Calculated properties

1. RbCr$_2$AsSe$_2$ [P-6m2, no. 187]: r2SCAN+rVV10 calculated E$_g$^dir 1.07 eV
2. α-UO$_3$ [P-3m1, no. 164]: HSE calculated E$_g$^dir 3.41 eV, volumetric mass density 9.50 g cm⁻³ [observed: density = 8.3 g/cm³ (α, hexagonal); UO3 (P21): band gap = 2.17 eV (experimental value quoted from Idriss)]
3. La$_2$GeI$_2$ [R-3m, no. 166]: r2SCAN+rVV10 calculated E$_g$^dir 0.59 eV
4. CuMoI4 [Pmc21]: r2SCAN+rVV10 calculated E$_g$^dir 1.27 eV
5. BaLa2ZnS5 [I4/mcm]: HSE calculated E$_g$^dir 2.29 eV
6. Ag2PtCl6 [P-31m]: GGA-PBE calculated E$_g$^dir 1.15 eV
7. KVBr$_2$F$_2$ [P4/mmm, no. 123]: r2SCAN+U+rVV10 calculated E$_g$^dir 1.31 eV
8. alpha-AgF2 [Pbca]: HSE calculated E$_g$^dir 2.66 eV [observed: band gap = 2.2 eV (alpha-AgF2, ceramic, spectroscopic ellipsometry)]
9. AgScTi$_2$Se$_6$ [P-31m, no. 162]: HSE calculated E$_g$^dir 0.99 eV
10. BaLaScHfO$_6$ [R3, no. 146]: HSE calculated E$_g$^dir 5.82 eV, volumetric mass density 7.06 g cm⁻³
11. KSi$_2$BS$_6$ [C2, no. 5]: HSE calculated E$_g$^dir 2.97 eV
12. LiNbO3-type ZnSnO3 [R3c]: r2SCANh calculated E$_g$^dir 3.01 eV, volumetric mass density 6.92 g cm⁻³, energy above the convex hull of competing phases 32 meV per atom [observed: band gap = 3.4 eV]
13. ordered SrZr$_{0.5}$Ti$_{0.5}$O$_3$ [I4/m, no. 87]: r²SCAN calculated E$_g$^dir 3.14 eV
14. Li$_4$PdN$_2$ [Immm, no. 71]: r²SCAN calculated E$_g$^dir 0.22 eV
15. infinite-layer CaCuO$_2$: HSE calculated E$_g$^dir 3.09 eV, volumetric mass density 4.79 g cm⁻³
16. RbCuH$_2$ [Fd-3m, no. 227]: HSE calculated E$_g$^dir 3.75 eV
17. Na3ScBr6 [P21/c]: HSE calculated E$_g$^dir 4.61 eV
18. Ba$_2$ReO$_4$ [I4/mmm, no. 139]: r2SCAN+rVV10 calculated E$_g$^dir 1.48 eV
19. Na$_2$SiO$_3$ [Cmc2$_1$, no. 36], no spin: HSE calculated E$_g$^dir 5.99 eV, volumetric mass density 2.62 g cm⁻³ [observed: Na2SiO3 (Cmc21): density = 2.61 g/cm³ (298 K)]
20. LiDyS$_2$ [R-3m, no. 166]: r²SCAN (remark: 4f levels left out) calculated E$_g$^dir 3.37 eV
21. TiTcO4 [Cmmm]: r2SCAN+U calculated E$_g$^dir 1.32 eV
22. CsBiF4 [P63/mmc]: HSE calculated E$_g$^dir 6.26 eV, volumetric mass density 5.66 g cm⁻³
23. K2RuF6 [C2/m]: HSE calculated E$_g$^dir 2.54 eV
24. AlHTe [Pmn2$_1$, no. 31]: HSE calculated E$_g$^dir 3.82 eV, volumetric mass density 3.10 g cm⁻³, energy above the convex hull of competing phases 27 meV per atom
25. YLi2RbF6 [P2_1]: r²SCAN calculated E$_g$^dir 8.12 eV
26. BeCO$_3$ [Ama2, no. 40]: HSE calculated E$_g$^dir 8.06 eV, volumetric mass density 2.21 g cm⁻³, energy above the convex hull of competing phases 12 meV per atom
27. SrInSiH [P3m1, no. 156]: r2SCANh calculated E$_g$^dir 1.82 eV, volumetric mass density 4.49 g cm⁻³, energy above the convex hull of competing phases 74 meV per atom
28. Rb$_2$Pt$_3$Se$_4$ [Fmmm, no. 69]: HSEsol calculated E$_g$^dir 2.10 eV
29. LiAlSi$_2$O$_6$ [I-4, no. 82]: r²SCAN calculated E$_g$^dir 6.24 eV
30. claudetite (As$_2$O$_3$) [P2$_1$/c, no. 14]: HSE06+D3 calculated E$_g$^dir 5.27 eV, volumetric mass density 4.31 g cm⁻³, energy above the convex hull of competing phases -112 meV per atom [observed: band gap = 4.0 eV (monoclinic), density = 4020 kg/m³ (monoclinic (claudetite II))]
31. CsKPdAs2 [Cmcm]: HSE calculated E$_g$^dir 1.71 eV
32. cubic LaAlO$_3$ [Pm-3m, no. 221]: HSE calculated E$_g$^dir 5.02 eV [observed: LaAlO3 (perovskite, R-3c): band gap = 5.6 eV]